Crystal	Symmetry	System	Method	Remark	Result	lab value
CuBiTe2	R3m	at 4 GPa	GGA-PBE	-	V/N 26 A^3/atom	-
rhombohedral LiNbO$_3$	R3c	uniaxial strain ε = -0.5% along [11$\bar{2}$0]	PET-OMAD-S (machine-learned potential)	-	V/N 10 A^3/atom	unstrained LiNbO3 (R3c): volume = 10.61 Å³/atom (293 K, diffraction)
monoclinic CoAu$_2$Cu	C2/m	-	GGA-PBEsol	-	V/N 14 A^3/atom	-
diamond-cubic Ge	-	-	GGA-PBEsol	-	Voigt–Reuss–Hill shear modulus 47.89 GPa; E$_{VRH}$ 116.3 GPa; C11 115.0 GPa; C12 44.22 GPa; C44 58.65 GPa; Poisson's ratio (Hill) 0.214	shear modulus = 55.7 GPa (isotropic average), Young's modulus = 133 GPa (single crystal, 298 K, whisker, along its axis), C11 = 131.5 GPa (298 K), C12 = 48.3 GPa (single crystal, 298 K, adiabatic), C44 = 67 GPa (cubic, single crystal, 298 K, adiabatic), Poisson's ratio = 0.279
Na2VWO6	Pnn2	-	PBE+U	-	lattice parameter a 5.229 Å; lattice parameter b 5.538 Å; unit-cell edge length c 8.529 Å	-
L11 NiCu	-	-	GGA-PBEsol	-	V/N 11 A^3/atom	-
Zr4CN3	R-3m	-0.75% biaxial strain in the (10-10) plane	PET-OMAD-S (machine-learned potential)	-	total energy per atom referenced to zero strain 1.782 meV/atom; average in-plane normal stress (+ tensile, − compressive) -3.191 GPa	-
hexagonal HfWN$_2$	P$\bar{6}$m2	-	GGA-PBEsol	-	formation energy per atom -1.0 eV/atom	-
tetragonal Sc$_2$CN	P4/mmm	-	r²SCAN+SOC	-	electronic density of states near the Fermi level (within about 0.2 eV) 0.431 states/eV per atom; average electron speed at the Fermi level 5.337 10⁵ m/s	-
SnSi4C5	R3m	+3% biaxial strain in the (0001) plane	WC	-	m$_h$* (harmonic average over directions) 0.618 mₑ	-
ZrSnS$_4$	-	nanosheet	HSE06 hybrid DFT	-	calculated band gap 1.1 eV	-
half-Heusler LuPtBi	-	-	GGA-PBE	-	incompressibility 92 GPa	-
tetragonal SrAg$_2$Si$_2$	I4/mmm	-	PET-MAD-S 1.6 (machine-learned potential)	without LO-TO splitting	highest Γ-point phonon frequency 408 cm⁻¹	-
monoclinic Nb$_2$AsP	Cc	(001)-plane biaxial strain: -0.8%	r2SCAN meta-GGA	-	lattice parameter a 9.533 Å; lattice parameter b 9.532 Å; unit-cell edge length c 6.306 Å; crystallographic density D$_x$ 7.303 g/cc; mean nearest-neighbour (NN) spacing 2.548 Å; shortest Nb–X distance (X in the first shell) 2.526 Å	-
anatase HfO$_2$	-	-	r2SCAN meta-GGA	-	V/N 14 A^3/atom	HfO2 (P21/c): volume = 11.53 Å³/atom (diffraction)
GaAlN2	P3m1	+1% biaxial strain in the (0001) plane	CHGNet 0.3.0 (machine-learned potential)	-	total energy per atom referenced to zero strain 2.046 meV/atom; average in-plane normal stress (+ tensile, − compressive) 2.866 GPa	-